Simulation summary

1. Ba2BiTaO6 (C2/m): HSE06, with r2SCAN's spin-orbit correction computed absorber band gap in the cell 2.95 eV; vs measured: Ba2BiTaO6 (R-3): band gap = 3.2 eV (film, 40 nm, optical absorption)